Computed values

CuAu-ordered AlGaAs2
functional: DFT (LDA)
computed band gap: 0.9 eV

TiPtSi in Pnma, lattice fixed to that of ZrPtSi
functional: DFT-PBEsol
computed band gap: 0.0 eV

HfPtSi in F-43m
functional: hybrid DFT (HSE06)
computed band gap: 1.7 eV

zincblende CdS, +2.25% biaxial (110) strain at constant perpendicular cell length
functional: HSE06@PBE
computed band gap: 1.9 eV
lab value: unstrained CdS (sphalerite, F-43m): band gap 2.4 eV

Si-I
functional: DFT-PBE
computed band gap: 0.6 eV
lab value: band gap 1.12 eV (diamond cubic, 300 K, absorptance spectroscopy with Tauc analysis)

Zn4Te3Se in P-43m
functional: DFT (LDA)
computed band gap: 1.0 eV

zinc-blende CdTe in F-43m, -1% uniaxial strain along [111]
functional: revTPSS
computed band gap: 0.9 eV
lab value: unstrained CdTe (F-43m): band gap 1.44 eV

Ag3Ir in Pm-3m
functional: WC
computed band gap: 0.0 eV

B2NAs in P-4m2, +2% biaxial strain in the (100) plane, other dimensions held
functional: hybrid DFT (HSE06)
computed band gap: 0.7 eV

NaCl-type LiBr
functional: revPBE
computed band gap: 5.3 eV
lab value: band gap 7.95 eV (NaCl structure)

CsCl in P63/mmc
functional: GW (G0W0 from PBE)
computed band gap: 7.2 eV
lab value: CsCl (Pm-3m): band gap 8.3 eV

L12 PtCu3, -0.75% (111) biaxial strain
functional: DFT-PBEsol
computed band gap: 0.0 eV
lab value: unstrained PtCu3 (ordered L1_2, Pm-3m): band gap 0 eV (metallic, no gap)

SrCu2Se2 in I4/mmm, on the lattice of BaCu2Se2
functional: optB88-vdW
computed band gap: 0.4 eV

ScCl3 in Pm-3m
functional: DFT (r2SCAN)
computed band gap: 3.1 eV

cubic perovskite KTaO3
functional: GW (G0W0 from PBEsol)
computed band gap: 3.4 eV
lab value: band gap 3.5 eV (perovskite, approximate)

hexagonal Na3P, +2% (0001) biaxial strain
functional: PBEsol+D3(BJ)
computed band gap: 0.6 eV

Hg2SeS in P-4m2
functional: DFT-PBE
computed band gap: 0.0 eV

delafossite CuRhO2 in R-3m, -0.8% biaxial strain in the (0001) plane
functional: hybrid DFT (HSE06)
computed band gap: 2.3 eV
lab value: CuRhO2 (R-3m): optical gap 1.9 eV (roughly, at an unstated temperature, by diffuse reflectance, on a powder)

CaZnSe2 in P3m1
functional: DFT-PBE
computed band gap: 1.3 eV

rocksalt MgS
functional: GW (G0W0 from PBE)
computed band gap: 4.2 eV

Mg3N in P6322
functional: DFT (r2SCAN)
computed band gap: 0.0 eV

HfNiGe in F-43m, -3.6% (001) biaxial strain
functional: GW (G0W0 from PBEsol)
computed band gap: 1.0 eV

zincblende MgSe
functional: DFT-PBEsol
computed band gap: 2.5 eV
lab value: band gap 4.05 eV (zinc blende, 300 K)

cubic InP in F-43m
functional: GW (G0W0 from LDA)
computed band gap: 1.2 eV
lab value: band gap 1.35 eV (sphalerite, at Γ)

B1 SrSe
functional: DFT-PBE
computed band gap: 2.2 eV
lab value: band gap 3.81 eV (NaCl structure, 2 K, indirect, X-Gamma)

InAlN2 in P3m1, +1.6% biaxial strain in the (0001) plane
functional: HSE06@PBE
computed band gap: 2.1 eV
lab value: Al0.5In0.5N (alloy, wurtzite, P63mc): optical gap 2.56 eV (film, sputtered on sapphire, degenerate n-type 10^20-10^21 cm-3, Burstein-Moss shifted)

beta-SiC, uniaxially strained by +1% along [110]
functional: WC
computed band gap: 1.2 eV
lab value: unstrained SiC (β (cubic, 3C), F-43m): band gap 2.3 eV

half-Heusler LiZnAs in F-43m, at 4 GPa
functional: GW (G0W0 from PBE)
computed band gap: 1.4 eV
lab value: LiZnAs (F-43m) at ambient pressure: band gap 1.5 eV (direct)

Ga2Al2P3As in P3m1
functional: DFT-PBEsol
computed band gap: 1.3 eV

MgZn2O3 in I-4m2
functional: HSE06@PBE
computed band gap: 3.2 eV
lab value: MgZn2O3 (alloy, P63mc): band gap 3.99 eV (film, optical transmission)

Cs4I3Br in Im-3m
functional: DFT-PBE
computed band gap: 4.0 eV

Sc2InN3 in P-3m1
functional: hybrid DFT (HSE06)
computed band gap: 2.1 eV